DFT results

crystal  symmetry  case  theory  remark  result  expt.
CrB-type nickel monoboride  -  +3% biaxial strain in (001), no Poisson relaxation  PET-MAD-S 1.6 (machine-learned potential)  without LO-TO splitting  highest zone-center phonon 702 cm-1  -
hexagonal CMoNbSi  P-6m2  -  r²SCAN  -  volume 13 Å³/atom  -
rhombohedral cadmium zirconate (CdZrO3)  R-3  -  LDA  without LO-TO splitting  highest zone-center phonon 647 cm-1  -
NaCl-type cesium bromide  -  -  HSE06@PBE  -  calculated band gap 5.6 eV  CsBr (Pm-3m): band gap = 7.3 eV
cristobalite-type BPO4  I-4  +2% biaxial strain in the (100) plane  PBEsol  -  hole mass (harmonic mean over directions) 3.788 m_e; shear modulus (Hill average) 59.37 GPa; Young's modulus (Hill average) 127.8 GPa; energy relative to the unstrained cell 4.834 meV/atom; mean in-plane stress, positive in tension 3.723 GPa  -
trigonal TaW2  P-3m1  -  r²SCAN  -  resistivity at 300 K 4 μΩ cm  -
NaSbF6  Fm-3m  +1.5% uniaxial strain along [111]  TPSS  -  volume 19 Å³/atom  unstrained NaSbF6 (Fm-3m): volume = 17.13 Å³/atom (diffraction)
rock-salt ScSe  Fm-3m  -0.75% uniaxial strain along [110]  PBE  -  volume 21 Å³/atom  unstrained ScSe (Fm-3m): volume = 20.09 Å³/atom (diffraction)
hexagonal close-packed magnesium  -  -  PW91  -  lowest optical phonon at the zone centre (negative if imaginary) 94.11 cm⁻¹  -
wurtzite AlN  P63mc  at 10 GPa  PBEsol  -  shear modulus (Hill average) 119.8 GPa; Young's modulus (Hill average) 308.0 GPa; elastic constant C11 420.9 GPa; elastic constant C12 179.0 GPa; elastic constant C13 146.5 GPa  AlN (P63mc) at ambient pressure: shear modulus = 130 GPa (polycrystal, ultrasonic), Young's modulus = 350 GPa (typical value), C12 = 149 GPa, C13 = 98.9 GPa (single crystal, 300 K); AlN (hexagonal, P63mc) at ambient pressure: C11 = 390 GPa (single crystal, extracted by fitting measured SAW data, surface acoustic wave velocities)
hcp yttrium  P63/mmc  +1.5% biaxial strain in (11-20), no Poisson relaxation  PBEsol  -  calculated band gap 0.0 eV  unstrained Y (α, P63/mmc): band gap = 0 eV (a metal, no gap)
tetragonal HfNNb  P4/nmm  -  PBE  -  volume 14 Å³/atom  -
cubic diiridium phosphide (Ir2P)  Fm-3m  -  PBEsol  -  formation energy -0.4 eV/atom  -
fluorite-type PtGa2  Fm-3m  -  PBEsol  -  volume 17 Å³/atom  volume = 17.21 Å³/atom (diffraction)
body-centered cubic potassium  -  under 4 GPa  r2SCAN+rVV10  -  density of states within about 0.2 eV of the Fermi level 0.628 states/eV per atom; mean Fermi velocity 8.498 10⁵ m/s  -
NiAl3  P-6m2  -  PET-OMAD-S (machine-learned potential)  -  bulk modulus 108 GPa  -